Calculated properties

When CaPt3Si2 (P6/mmm, #191) is calculated with GGA-PBE, the magnetization M is 0.00 μB per atom. We ran r²SCAN on Zr2PdSb3 (P-4m2, #115) and found that its magnetization M is 0.00 μB per atom. We ran r²SCAN+rVV10 on CsAs (P212121, #19) and found that its enthalpy of formation is -0.62 eV per atom. When BiGa2Se4 (P4/nnc, #126) is calculated with r²SCAN+rVV10, the density is 5.85 g cm⁻³, the ΔE vs. competing phases is -29 meV per atom and the cohesive energy per atom is 3.40 eV per atom. When LiTaOF4 (Pnma, #62) is calculated with GW (G0W0@r²SCAN), the computed E_gap is 7.24 eV. When MgIrPt6 (Fm-3m, #225) is calculated with r²SCAN, the magnetization M is 0.00 μB per atom. We ran r²SCAN on BaTlSn4 (P6/mmm) and found that its planar-surface α_s is 31 %, its −Re(ε)/Im(ε) at a wavelength of 800 nm is 0.71, its R at 800 nm is 67 %, its visible light transmittance of a film 10 nm thick is 20 % and its difference in %R between polarizations (λ = 800 nm) is 38 points. We ran r²SCAN+rVV10 on RaMo3S3 (P63/m) and found that its magnetization M is 0.00 μB per atom. We ran PET-MAD, anharmonic (SCPH), on a structure that the potential relaxed and DFT didn't on ordered GaSb0.5P0.5 (I-42d, #122) (temperature: 300) and found that its MLIP-based SCPH lowest static phonon frequency of the superlattice at 300 K is 42 cm⁻¹, its lowest static phonon frequency among unit-cell-doubling modes at 300 K from SCPH using a machine-learning interatomic potential is 59 cm⁻¹, its static ω(Γ) of the lowest optical mode, if IR-active, at T = 300 K (SCPH, MLIP) is 74 cm⁻¹, its anharmonicity metric σ_A (MLFF-based SCPH, T = 300 K) is 0.18, its F_vib(300 K, SCPH, MLIP) is -15.1 meV per atom and its lowest temperature of dynamical stability from SCPH with an MLIP is 0.0 K. When Ba2SrI6 (P-62m, #189) is calculated with r²SCAN+rVV10, the mean atomic volume is 39.8 Å3/atom. When TaSiTe (P4/nmm) is calculated with r²SCAN+rVV10, the mean atomic volume is 21.0 Å3/atom. We ran r²SCAN on Sc2Ni2In (P4/mbm, #127) and found that its Fermi velocity is 3.98 10⁵ m/s. When WSeS (P-6m2) is calculated with r²SCAN (remark: or more), the largest principal value of the conduction-band effective mass tensor is 50 m₀. We ran r²SCAN on SrZrN2 (P63/mmc, #194) and found that its static dielectric constant is 90.0. When SrAgSb (P63/mmc) is calculated with r²SCAN, the magnetization M is 0.00 μB per atom. When Rb9Tl7V8O28 (P3m1, #156) is calculated with r²SCAN, the electron effective mass for density of states calculations is 5.83 m₀, the lightest principal electron mass is 1.70 m₀, the splitting between the lowest and next conduction bands at the conduction band minimum is 0.00 eV, the hole density-of-states effective mass is 1.00 m₀, the lowest hole effective mass in any crystal direction is 0.80 m₀ and the largest principal effective mass of holes is 1.87 m₀. When Ag2YBiS4 (R-3m, #166) is calculated with r²SCAN, averaged at 300 K, the mean hole effective mass m_h* is 0.676 m₀. We ran r²SCAN on Pb3TiO6 (R3, #146) and found that its mean atomic volume is 13.8 Å3/atom. When wurtzite ZnS (P63mc) (temperature: 300, bands: hse06, carriers: holes, doping: 19) is calculated with strained cells' levels (r²SCAN, without spin-orbit coupling), the hole deformation potential Ξ_h is 2.0 eV. We ran r²SCAN on BaLaPt4Ge4 (Pm, #6) and found that its density is 11.05 g cm⁻³, its cohesive energy per atom is 5.34 eV per atom and its density of states at the Fermi level is 0.48 per eV per atom. We ran r²SCAN+rVV10 on K2VF7 (Imm2, #44) and found that its magnetization M is 0.00 μB per atom. When zirconium vanadate (R-3, #148) is calculated with r²SCAN (remark: without LO-TO splitting), the highest optical phonon frequency at Γ is 1018 cm⁻¹. Experiment gives ZrV2O7 (Pa-3) a highest zone-centre phonon of 1023 cm⁻¹ (powder, 295 K, Raman). We ran r²SCAN+rVV10 on TiBF (P-3m1, #164) and found that its enthalpy of formation is -2.14 eV per atom. When ScVN2 (P63/mmc) is calculated with r²SCAN+rVV10, the enthalpy of formation is -1.78 eV per atom.